We ran B3LYP on In2AlPAs2 [Cm] and found that its calculated energy band gap is 2.03 eV.
We ran DFT (PBE) on C54 TiSi2 [Fddd] (at 7.5 GPa) and found that its mean atomic volume is 13.5 A^3/atom. Experiment gives TiSi2 (Fddd) at ambient pressure a volume of 14.14 Å³/atom (diffraction).
When Rb2LiBiCl6 [P4/mmm] is calculated with DFT-LDA, the volumetric mass density is 3.516 g cm⁻³, the average distance from each atom to its closest neighbor is 2.720 Å, the a-axis lattice constant is 5.227 Å, the lattice parameter c is 10.36 Å and the average distance from the Rb site to its 17 nearest neighbors is 3.832 Å.
We ran DFT (r2SCAN) on Ru3RhCo2Al6 [Cmmm] (-0.8% biaxial strain in the (001) plane) and found that its longest center-to-vertex distance in the Co coordination polyhedron is 2.522 Å and its (001) out-of-plane strain is 0.548 %.
We ran DFT (PBEsol) on Ca2CrO4 [I4/mmm] and found that its near-Fermi-level density of states (DOS, window half-width ≈ 0.2 eV) is 0.343 states/eV per atom, its electron spin polarization in an energy window around E_F is 89.52 % and its largest local spin magnetic moment μ_spin is 1.675 Bohr magnetons.
When a free-standing 2D crystal of BiScSeTe2 (+1.2% uniaxial strain along the shortest lattice vector) is calculated with DFT (PBEsol), the calculated energy band gap is 0.66 eV.
When In2GaAsSb2 [P3m1] (-1% axial strain in the [1-100] direction) is calculated with PET-OMat-S (machine-learned potential), the lowest zone-centre optic mode frequency (negative when imaginary) is 31.81 cm⁻¹.
When Ga2CO [P3m1] (at 7.5 gigapascals) is calculated with DFT (PBE), the near-Fermi-level density of states (DOS, window half-width ≈ 0.2 eV) is 0.123 states/eV per atom.
We ran DFT-LDA on a free-standing 2D crystal of SnSb2Te4 (under an in-plane biaxial strain of +1.5%) and found that its electron effective mass m* is 0.09 m_e.
We ran DFT (PBE) on Li2MnFeO4 [I-4m2] and found that its a-axis lattice constant is 4.075 Å, its lattice parameter c is 8.627 Å, its volumetric mass density is 4.373 g cm⁻³ and its average distance from each atom to its closest neighbor is 2.004 Å.
We ran DFT (PBEsol) on rock-salt beryllium selenide and found that its mean atomic volume is 14.5 A^3/atom.
When Lu2ScAlO6 [R3] is calculated with MACE-MPA-0 (machine-learned potential), the arithmetic mean of the Voigt and Reuss shear moduli is 82.31 GPa, the isotropic Young's modulus in the Voigt–Reuss–Hill (VRH) scheme is 207.9 GPa, the highest Γ-point phonon frequency of the simulation cell is 669.5 cm⁻¹, the total energy minus that of the R-3 configuration in which 73% of pairs are unlike is 24.14 meV/atom, the Poisson's ratio (Hill) is 0.263 and the v_L (polycrystal) is 5.910 km/s.
When Nb7Co6 [R-3m] (+1.5% biaxial strain in the (0001) plane) is calculated with DFT (PBE), the near-Fermi-level density of states (DOS, window half-width ≈ 0.4 eV) is 1.116 states/eV per atom, the elastic strain energy is 6.978 meV/atom and the mean biaxial stress (tension positive) is 5.267 GPa.
When Hf2N2O [Cmc21] is calculated with vdW-DF (remark: doubtful), the hole conductivity effective mass (directional harmonic mean) is 2.056 m_e.
We ran WC on Mn6CdGaC2 [P4/mmm] and found that its total magnetic moment per atom is 1.24 μ_B/atom.
When copper is calculated with DFT-LDA, the single-crystal elastic constant C44 is 114.2 GPa, the Poisson's ratio (Hill) is 0.342, the v_L (polycrystal) is 5.531 km/s, the polycrystalline transverse sound velocity is 2.713 km/s and the θ_D^el is 409.1 K. Experiment gives Cu (Fm-3m) a C44 of 75.4 GPa (fcc), a Poisson's ratio of 0.34 (fcc, 298 K), a longitudinal speed of sound of 5.01 km/s (298 K, rolled), a transverse speed of sound of 2.325 km/s (298 K, annealed) and a Debye temperature of 342 K (value at absolute zero).
When EuCo2As2 [I4/mmm] is calculated with DFT (PBE), the calculated energy band gap is 0.00 eV.
We ran DFT (PBE) on B2 HfCo [Pm-3m] (remark: not the ground state; doubtful) and found that its total magnetic moment per atom is 0.30 μ_B/atom.
We ran HSE06@PBE on Zn3S2Se [Cm] (-0.8% axial strain in the [100] direction) and found that its calculated energy band gap is 2.83 eV.
We ran HSE06@PBE on Ba2CaHf3O9 [Amm2] (+2.4% axial strain in the [100] direction) and found that its calculated energy band gap is 5.33 eV.
We ran DFT (PBE) on Zr4CN3 [R-3m] and found that its near-Fermi-level density of states (DOS, window half-width ≈ 0.2 eV) is 0.296 states/eV per atom.
When Fe2Co3Au3 [P-4m2] is calculated with EAM (force field), the mean atomic volume is 13.4 A^3/atom.
We ran PBE+D3 on CdZn2O3 [Cm] and found that its mean atomic volume is 13.6 A^3/atom.
We ran MACE-MPA-0+D3(BJ) (machine-learned potential) on In5P2As2Sb [R3m] and found that its lowest zone-centre optic mode frequency (negative when imaginary) is 25.27 cm⁻¹.